Computed values

We ran DFT (PBE) on InGa<sub>3</sub>As<sub>4</sub> in Cm and found that its volume is 25.3 Å³/atom.
We ran DFT (PBEsol) on Ta<sub>2</sub>Ru<sub>2</sub>IrCo<sub>3</sub> in C2/m (-0.75% biaxial strain parallel to (001)) and found that its volume is 13.0 Å³/atom.
We ran DFT (PBEsol) on hcp Sn and found that its volume is 26.1 Å³/atom. In the lab, Sn (I41/amd) shows a volume of 27.05 Å³/atom (diffraction).
When SiGe in P-3m1 ([0001] axis strained uniaxially by -1.5%) is calculated with PET-OMat-S (machine-learned potential), the volume is 21.7 Å³/atom.
We ran PET-OMat-S (machine-learned potential) on Zn5HgSe5Te in P3m1 and found that its volume is 25.8 Å³/atom.
When TiRu in Pm-3m (3 GPa) is calculated with optB88-vdW, the volume is 14.3 Å³/atom. In experiments on TiRu (Pm-3m) at ambient pressure, the volume is 14.42 Å³/atom (diffraction).
When TaWGe<sub>2</sub>Si<sub>2</sub> in C2 is calculated with DFT (PBE), the volume is 15.3 Å³/atom.
We ran DFT (PBE) on tetragonal PbTiO<sub>3</sub> in P4mm and found that its volume is 14.0 Å³/atom. In experiments on it, the volume is 12.63 Å³/atom (diffraction).